Computed values

SnGe5C2 in P3m1
functional: LDA
mean atomic volume: 19.1 Å³ per atom

TiCu in R-3m
functional: MACE-MPA-0 (machine-learned potential)
mean atomic volume: 14.5 Å³ per atom
measured: TiCu (P4/mmm): volume 14.08 Å³/atom (diffraction)

2H delafossite copper gallium oxide
functional: PBE+D3(BJ)
mean atomic volume: 11.3 Å³ per atom
measured: CuGaO2 (R-3m): volume 11.32 Å³/atom (diffraction)

thortveitite-type indium disilicate
functional: PBE+D3(BJ)
mean atomic volume: 12.3 Å³ per atom
measured: volume 11.89 Å³/atom (300 K, diffraction)

ZrTiN2 in R-3m
functional: PBE
mean atomic volume: 11.0 Å³ per atom

cuprite-type Ag2O in Pn-3m, at 2 GPa
functional: LDA
mean atomic volume: 16.3 Å³ per atom
measured: Ag2O (Pn-3m) at ambient pressure: volume 17.50 Å³/atom (diffraction)

InGaAl2O6 in P-3m1
functional: SCAN
mean atomic volume: 10.1 Å³ per atom

TiWGe in P-62m, at 6 GPa
functional: PBEsol
mean atomic volume: 15.0 Å³ per atom

ZrMnSi in Pnma, without spin polarization
functional: PBEsol
mean atomic volume: 14.8 Å³ per atom

6R-calcium disilicide in R-3m
functional: PBEsol
mean atomic volume: 21.3 Å³ per atom
measured: CaSi2 (P-3m1): volume 22.25 Å³/atom (diffraction)

ilmenite-type zinc metagermanate in R-3, uniaxial strain ∥ [1-100]: +1%
functional: PBE
mean atomic volume: 10.4 Å³ per atom

AlInO3 in R3c
functional: PET-OMAD-S (machine-learned potential)
mean atomic volume: 10.2 Å³ per atom

WMoO4 in Cm, at 4.5 GPa
functional: PET-OMat-S+D3(BJ) (machine-learned potential)
mean atomic volume: 11.0 Å³ per atom

InGaBiI in P63mc
functional: PBE
mean atomic volume: 37.7 Å³ per atom

tin in I-43d
functional: LDA
mean atomic volume: 25.9 Å³ per atom
measured: Sn (I41/amd): volume 27.06 Å³/atom (298 K, diffraction)

HfZrBr4Cl4 in P2, -1.5% uniaxial strain along [100]
functional: PBE+D3(BJ)
mean atomic volume: 29.8 Å³ per atom

lithium oxide in Fm-3m
functional: PBEsol
mean atomic volume: 8.4 Å³ per atom
measured: volume 8.18 Å³/atom (diffraction)

Sn3GeO4 in P2_1, biaxial ε∥ = -3%, (010) plane
functional: LDA
mean atomic volume: 16.0 Å³ per atom

Hg2Zn2SeSTe2 in P3m1, uniaxial strain ∥ [0001]: -3%
functional: CHGNet 0.3.0 (machine-learned potential)
mean atomic volume: 29.1 Å³ per atom

cinnabar-type mercury telluride
functional: PBE
mean atomic volume: 33.8 Å³ per atom
measured: HgTe (F-43m): volume 34.01 Å³/atom (diffraction)

Hf2Si2PI in P4mm, -2% uniaxial strain along [001]
functional: SevenNet-0 (machine-learned potential)
remark: doubtful: it relaxed to a cell whose proportions differ from the given one's by over 8%
mean atomic volume: 20.3 Å³ per atom

TaNb2CN2 in Immm, biaxial ε∥ = +3%, (001) plane
functional: PBE
mean atomic volume: 11.3 Å³ per atom

w-BN in P63mc, +2% uniaxial strain along [11-20]
functional: PET-OMAD-S (machine-learned potential)
mean atomic volume: 6.0 Å³ per atom
measured: unstrained BN (F-43m): volume 5.91 Å³/atom (diffraction)

rhombohedral BaTiO3 in R3m
functional: LDA
mean atomic volume: 12.4 Å³ per atom
measured: volume 12.84 Å³/atom (diffraction)